Calculated properties

1. MgMn2SiO6 in R3: DFT (PBEsol) (remark: not the ground state) enthalpy of formation -2.24 eV/atom
2. orthorhombic Lu2O2Cl5 in Cmmm, orthorhombic: MACE-MPA-0 (machine-learned potential) enthalpy of formation -1.80 eV/atom
3. cubic HfCo2Ga in Pm-3m, cubic: DFT (r2SCAN) (remark: doubtful: it includes the strain energy of another functional's geometry) enthalpy of formation -0.36 eV/atom
4. rhombohedral In4GaAs4Bi in R3m, rhombohedral: DFT (PBEsol) enthalpy of formation -0.14 eV/atom
5. rhombohedral GaBiSe in R-3m, rhombohedral: r2SCAN+rVV10 enthalpy of formation -0.21 eV/atom
6. B2 NiHf in Pm-3m: WC (remark: doubtful: it includes the strain energy of another functional's geometry) enthalpy of formation -0.44 eV/atom; vs experiment: NiHf (Cmcm): formation enthalpy -0.501 eV per atom (by direct synthesis calorimetry)
7. TaSiNi12Ga2 in I4/mmm: MACE-MPA-0 (machine-learned potential) enthalpy of formation -0.35 eV/atom
8. Ca2AgHgAs2 in P-6m2: DFT (r2SCAN) enthalpy of formation -0.71 eV/atom
9. trigonal Ti5Ru3Ga2 in P3m1, trigonal: PET-OMat-S (machine-learned potential) enthalpy of formation -0.22 eV/atom
10. orthorhombic Sn5Se2Te3 in Immm, orthorhombic: DFT (r2SCAN) enthalpy of formation -0.31 eV/atom
11. monoclinic Tl2PbGe2Te4 in C2/m, monoclinic: BEEF-vdW (remark: doubtful: it includes the strain energy of another functional's geometry) enthalpy of formation -0.21 eV/atom
12. orthorhombic Pd2Se3 in Cmcm, orthorhombic: r2SCAN+rVV10 enthalpy of formation -0.32 eV/atom
13. monoclinic Ti5Se3S in Cm, monoclinic: DFT (LDA) (remark: doubtful: it includes the strain energy of another functional's geometry) enthalpy of formation -1.28 eV/atom
14. rhombohedral Ga4Al3N2As5 in R3m, rhombohedral: vdW-DF-cx (remark: doubtful: it includes the strain energy of another functional's geometry) enthalpy of formation -0.34 eV/atom
15. tetragonal Ir3Au in I4/mmm, tetragonal: OFR2 enthalpy of formation 0.32 eV/atom
16. trigonal Cd2Hg2SeTe3 in P3m1, trigonal: DFT (PBEsol) enthalpy of formation -0.27 eV/atom
17. cubic In6Al2O in Fm-3m, cubic: DFT (LDA) enthalpy of formation -0.08 eV/atom
18. C2H9N4O4P in Cc: r2SCAN+D3(BJ) (remark: doubtful: it includes the strain energy of another functional's geometry) enthalpy of formation -0.78 eV/atom
19. Rb2SiAsP in Ima2: PET-OMAD-S (machine-learned potential) enthalpy of formation -0.47 eV/atom
20. trigonal CsZnInCl6 in P312, trigonal: DFT (LDA) (remark: doubtful: it includes the strain energy of another functional's geometry) enthalpy of formation -1.51 eV/atom
21. orthorhombic C5H3Cl2N in Fmm2, orthorhombic: PET-MAD-S 1.6+D3(BJ) (machine-learned potential) enthalpy of formation -0.09 eV/atom
22. tetragonal CoCu4Ag4 in I4/mmm, tetragonal: PET-OMat-S (machine-learned potential) (remark: not the ground state) enthalpy of formation 0.21 eV/atom
23. tetragonal Nb2Co2GaBi in I-42d, tetragonal: DFT (LDA) enthalpy of formation -0.26 eV/atom
24. CrRuIr2 in P4/mmm: MACE-MPA-0 (machine-learned potential) enthalpy of formation -0.15 eV/atom
25. CaFeCoSiGe in P4mm: MACE-MPA-0 (machine-learned potential) enthalpy of formation -0.45 eV/atom
26. orthorhombic YSc3Sb3Te in Imma, orthorhombic: PET-OMat-S (machine-learned potential) enthalpy of formation -1.04 eV/atom
27. Mg3Y2CuAu in C2, C2 order: AM05 (remark: doubtful: it includes the strain energy of another functional's geometry) enthalpy of formation -0.31 eV/atom
28. tetragonal InGaAlTe4 in P-4, tetragonal, ordering with P-4 symmetry, 67% of pairs unlike: MACE-MPA-0 (machine-learned potential) (remark: doubtful) enthalpy of formation -0.36 eV/atom
29. monoclinic Al3In2N2Sb3 in Cm, monoclinic: DFT (PBEsol) enthalpy of formation -0.15 eV/atom
30. monoclinic MnPtSi2 in P21, monoclinic, FM spin arrangement: BEEF-vdW (remark: doubtful: it includes the strain energy of another functional's geometry) enthalpy of formation -0.37 eV/atom
31. tetragonal CdBe2HgTe4 in I-42m, tetragonal: DFT (LDA) (remark: doubtful: it includes the strain energy of another functional's geometry) enthalpy of formation -0.25 eV/atom
32. rhombohedral Hg5SSeTe3 in R3m, rhombohedral: PBEsol+D3 (remark: doubtful: it includes the strain energy of another functional's geometry) enthalpy of formation -0.12 eV/atom